Computed values

AlPt₂ (Pnma, orthorhombic) | r2SCAN meta-GGA | density of states at the Fermi energy including spin-orbit interaction: 0.38 per eV per atom | spin-orbit-corrected cohesive energy E_coh: 5.49 eV per atom
Si(PO4)(OH) (C2/c) | r2SCAN meta-GGA | average electron effective mass: 0.49 m0
Fe₄Ti₄Si₇ (I4/mmm, tetragonal) | r2SCAN meta-GGA | E_form: -0.59 eV per atom
RbAg3Br6 (P1) | r²SCAN+rVV10 | Ag 4d PDOS at EF (states/eV/Ag atom): 0.13 | Br 4p PDOS at EF (states/eV/Br atom): 0.17
Ga₃Se₄ (P4̄3m, cubic) | r²SCAN+rVV10 | real part ε1 of the complex permittivity for 633 nm light: 3.1 | imaginary relative permittivity (2nk) at 633 nm: 0.41
RhNi₆V (Amm2, orthorhombic) | r2SCAN meta-GGA | unscreened plasma frequency: 3.33 eV | rms band velocity at the Fermi level: 1.95 ×10⁵ m/s | product of resistivity and mean free path: 10.3 ×10⁻¹⁶ Ω m² | plasma frequency along the direction where it is lowest: 3.27 eV | maximum plasma energy ħω_p: 3.39 eV | resistivity × MFP along the best axis: 9.74 ×10⁻¹⁶ Ω m²
AgMg₄As₃O₁₂ (I4̄2d, tetragonal) | r2SCAN meta-GGA | zz component of the Ag electric-field-gradient tensor in its principal axis system: 2.61 ×10²¹ V/m² | ηQ(Ag): 0.00
Sc6CuGa5 (Cmmm) | r2SCAN meta-GGA | Sc 3d PDOS at EF (states/eV/Sc atom): 0.82 | Cu 3d PDOS at EF (states/eV/Cu atom): 0.17 | Ga 4s PDOS at EF (states/eV/Ga atom): 0.022 | Ga 4p PDOS at EF (states/eV/Ga atom): 0.16
NiNd₂B₁₀ (Pbam, orthorhombic) | r2SCAN meta-GGA | cell volume per atom: 10.2 Å^3/atom; vs experimental value: volume 10.14 Å³/atom (diffraction)
AlTlTe₂ (C2/m, monoclinic) | r²SCAN+rVV10 | computed smallest direct gap including spin–orbit coupling (SOC): 1.02 eV
V₂Pb₂O₇ (P2₁/c, monoclinic) | HSE06 hybrid DFT | computed electronic band gap: 4.07 eV
PtRh₂Mg₆ (P4₂/mnm, tetragonal) | r2SCAN meta-GGA | dNN(Mg–Pt): 2.63 Å | dNN(Mg–Rh): 2.76 Å